Crystal	Space group	Case	experiment	Method	Remark	Result
KO₃Cl	R3m, no. 160	at the lattice parameters of KO₃Br	-	PBE	-	average electron effective mass 1.35 m₀
nickel	-	starting from orthorhombic Fmmm	transverse speed of sound 2.96 km/s (polycrystal, 293 K), Debye temperature 375 K (coarse-grained)	LDA	-	polycrystalline shear wave velocity 3.432 km s⁻¹; Debye characteristic temperature from elastic data 528.9 K
WMoSe₃Te	P3m1, no. 156	-	-	PET-OMAD-S+D3(BJ) (machine-learned potential)	-	volume per atom 20 Å³/atom
hexagonal lithium iodide	-	(0001) in-plane biaxial strain of +2.4%	LiI (P63mc): a = 4.514, c = 7.311 Å (film, X-ray diffraction); unstrained LiI (Fm-3m): density 4.061 g/cm³ (single crystal, 298 K)	PBE	-	unit cell dimension a 4.675 Å; cell length c 7.245 Å; density 3.241 g/cm³; average nearest-neighbor distance 2.800 Å; smallest first-neighbour distance of iodine 2.800 Å; longest center-to-vertex distance in the I coordination polyhedron 2.822 Å
VReSTe3	P3m1	-	-	PBE+D3(BJ)	-	volume per atom 21 Å³/atom
ThSbTe	P4/nmm, no. 129	-	-	PBEsol	-	c33 124.3 GPa; c44 35.23 GPa; ν (Hill average) 0.306; longitudinal wave velocity of the polycrystalline aggregate 3.675 km s⁻¹; polycrystalline shear wave velocity 1.942 km s⁻¹; Debye characteristic temperature from elastic data 210.7 K
beta-brass (CuZn)	Pm-3m	-	C44 82 GPa (B2, single crystal, 298 K), Poisson's ratio 0.356 (298 K, adiabatic, Hill average of single-crystal elastic constants, ultrasonic)	optB88-vdW	-	c44 73.91 GPa; ν (Hill average) 0.389
CdNiPCl	I4̄m2, no. 119	-	-	PBE	-	density 4.959 g/cm³; average nearest-neighbor distance 2.481 Å; unit cell dimension a 4.885 Å; cell length c 13.33 Å; mean distance between the cadmium site and the 5 closest atoms 2.566 Å
SbGa2AlN4	P3m1	-	-	PBEsol	-	density 5.700 g/cm³; average nearest-neighbor distance 1.963 Å; unit cell dimension a 3.190 Å; cell length c 11.38 Å; mean distance between the antimony site and the 4 closest atoms 2.306 Å
MgGeAs2	P3m1	-	-	SCAN	-	volume per atom 25 Å³/atom
cobalt dichloride	-	two-dimensional crystal	-	LAK	-	CBM depth below vacuum 5.3 eV
diamond cubic Si	Fd-3m	-	band gap 1.1 eV (diamond cubic)	HSE06	-	calculated VBM–CBM gap 1.2 eV
Ruddlesden-Popper Ba2PbO4	I4/mmm	-	band gap 1.45 eV (powder, diffuse reflectance)	optB88-vdW	-	calculated VBM–CBM gap 1.1 eV
ordered Ge₁.₅Si₁.₅N₄	P6̄, no. 174	(0001) in-plane biaxial strain of -0.75%	-	AM05	-	calculated VBM–CBM gap 3.3 eV
ordered Ta₀.₂₅Nb₀.₇₅C	Cmmm, no. 65	-	-	PET-OMat-S (machine-learned potential)	-	Voigt–Reuss–Hill shear modulus 161.1 GPa; aggregate Young's modulus Y (VRH) 408.3 GPa
cadmium metastannate	R32, no. 155	-	CdSnO3 (perovskite type, Pnma): density 7.615 g/cm³ (X-ray cell volume)	PBEsol	-	unit cell dimension a 5.581 Å; cell length c 14.42 Å; density 7.151 g/cm³; average nearest-neighbor distance 2.115 Å
ordered W₀.₅Mo₀.₅S₂	-	two-dimensional crystal, in-plane ε_xx = ε_yy = +2.25%	-	HSEsol	-	calculated VBM–CBM gap 2.0 eV
PbMgS2	R-3m	-	-	r2SCAN	doubtful: it includes the strain energy of another functional's geometry	heat of formation -1.1 eV atom⁻¹
MgZnO2	R-3m	-	-	PBE+D3	-	volume per atom 10 Å³/atom
Re3MoTe8	P-6m2	-	-	rev-vdW-DF2	-	volume per atom 26 Å³/atom
germanium(II) sulfide	R3m, no. 160	-	GeS (Pnma): volume 20.54 Å³/atom (diffraction)	optB88-vdW	-	volume per atom 22 Å³/atom
TaMn₂ Laves phase	-	-	-	PBEsol	doubtful	largest local spin magnetic moment μ_spin 0.210 μ_B
PbSnSSe	Amm2, no. 38	uniaxial strain ε = -2% along [100]	-	r²SCAN+rVV10	-	average electron effective mass 0.21 m₀
ReSTe	P6̄m2, no. 187	at p = 2 GPa	-	PBE+D3(BJ)	-	volumetric strain -3.592 %